Simulation summary

compound & symmetry & case & method & remark & result & experimental value \\
\hline
ordered CdS$_{0.5}$Te$_{0.5}$ & #160 & - & DFT-PBE & - & C44 11.92 GPa; isotropic Poisson ratio (VRH) 0.348; polycrystalline longitudinal sound velocity 3.437 km/s; polycrystalline shear wave velocity 1.661 km/s; Debye temperature from elastic constants 177.0 K & - \\
Ni$_{3}$Cu$_{5}$ & #8 & - & DFT-PBEsol & - & atomic volume 11.0 A^3/atom & - \\
tin monoxide & #225 & - & rev-vdW-DF2 & - & atomic volume 17.1 A^3/atom & SnO (P4/nmm): volume = 18.13 Å³/atom (296 K, diffraction) \\
1T-TiSSe & #156 & - & rVV10 & - & DOS at E$_{F}$ 0.215 states/eV per atom; Fermi-surface average of v$_{F}$ 2.903 10⁵ m/s & - \\
TiCrN$_{2}$ & #156 & ε_[0001] = +1.5%, uniaxial & PET-OMat-S (machine-learned potential) & - & atomic volume 11.5 A^3/atom & - \\
SnSi$_{5}$C$_{6}$ & #146 & (0001) in-plane biaxial strain of +1.6% & HSE06@PBE & - & theoretical minimum vertical band gap 3.771 eV & - \\
In$_{4}$Sb$_{3}$N & #215 & - & PET-OMat-S (machine-learned potential) & - & softest optical mode frequency at q = 0 (negative if unstable) 43.40 cm-1 & - \\
Cd2HgS2Se & Imm2 & - & DFT-PBEsol & doubtful: the gap is so narrow that the bands may be inverted & reciprocal of the direction-averaged inverse hole effective mass 0.082 m_0 & - \\
ordered Mg$_{0.4}$Zn$_{0.6}$O & #160 & at p = 4.5 GPa & DFT-PBEsol & - & atomic volume 11.5 A^3/atom & - \\
zinc-blende ZnS & F-43m & +0.5% biaxial strain in the (001) plane & GW (G0W0 from PBEsol) & - & theoretical minimum vertical band gap 3.289 eV & unstrained ZnS (sphalerite, F-43m): band gap = 3.6 eV \\
L10 MnGa & #123 & at p = 3 GPa & DFT (LDA) & - & softest optical mode frequency at q = 0 (negative if unstable) 205.4 cm-1 & - \\
HgBe$_{3}$S$_{2}$Se$_{2}$ & #25 & - & DFT-PBEsol & - & Debye temperature from elastic constants 352.4 K & - \\
ordered WS$_{0.25}$Te$_{1.75}$ & #6 & - & DFT (LDA) & - & conduction-band effective mass 0.47 m_0 & - \\
LiTaF3 & P63/mmc & - & DFT-PBE & - & softest optical mode frequency at q = 0 (negative if unstable) -107.5 cm-1 & - \\
alpha-nickel(II) sulfide & - & - & DFT-r2SCAN & - & density 5.727 g/cm^3; mean distance to the closest neighbouring atom 2.363 Å; length of lattice vector a 3.413 Å; length of lattice vector c 5.216 Å; mean distance d$_{avg}$ of the 6 nearest atoms from the Ni site 2.363 Å & density = 5.5 g/cm³ (NiAs type), a = 3.439, c = 5.348 Å (NiAs type, form stable above 485 C) \\
B1 erbium antimonide & - & (111) in-plane biaxial strain of -1% & DFT-PBE & - & mean density of states in a window of roughly ±0.2 eV centred on E$_{F}$ 2.974 states/eV per atom; Fermi-surface average of v$_{F}$ 1.008 10⁵ m/s; electron spin polarization in an energy window around E$_{F}$ -85.05 %; largest atomic spin magnetic moment 2.554 Bohr magnetons; strain energy -29.23 meV per atom; mean in-plane stress (negative in compression) -0.435 GPa & unstrained ErSb (Fm-3m): ordered moment = 7 μB (for Er) \\